DFT results

In the lab, CaF5Ti (C2/c) shows a volume of 14.94 Å³/atom (293 K, diffraction). We ran N12 on CaF5Ti in No. 15 and found that its volume is 14.6 Å³ per atom.